When Ta17Mo18CuC18 (#156) (no spin) is calculated with r²SCAN, the volume is 13.1 Å³/atom. When Al4RhF15 (#155) is calculated with r²SCAN, the volume is 10.8 Å³/atom. We ran r²SCAN on U2ZrN3 (#164) and found that its volume is 13.8 Å³/atom. We ran rev-vdW-DF2 on molybdenite (molybdenum disulphide) (#194) and found that its volume is 18.1 Å³/atom. Measurements on it find a volume of 17.86 Å³/atom (diffraction). We ran r²SCAN on BaIrSb2 (#63) and found that its volume is 27.5 Å³/atom. We ran r²SCAN on ordered Hf0.5Ti0.5O2 (#15) and found that its volume is 12.7 Å³/atom. We ran r²SCAN on Nb4Ni14TlTe2 (#139) and found that its volume is 14.6 Å³/atom. We ran HSE06+D3 on MgGa2Te4 (#166) and found that its volume is 29.1 Å³/atom. We ran r²SCAN+rVV10 on PtZn3 (#139) and found that its volume is 13.8 Å³/atom. We ran HSEsol on AgIn27As27I (#146) and found that its volume is 27.6 Å³/atom. We ran r²SCAN on L1₂-ordered Pd3Ag and found that its volume is 15.4 Å³/atom. When BiRuS (#14) is calculated with r²SCAN+rVV10, the volume is 19.5 Å³/atom. We ran r²SCAN on La4NiS3 (#13) and found that its volume is 25.8 Å³/atom. We ran r²SCAN on Mo2N3 (#182) and found that its volume is 11.0 Å³/atom. We ran PBEsol on tantala (#12) and found that its volume is 18.1 Å³/atom. Experiment gives Ta2O5 (Pmmm) a volume of 12.73 Å³/atom (diffraction). When rock-salt gadolinium monotelluride is calculated with r²SCAN, the volume is 30.2 Å³/atom.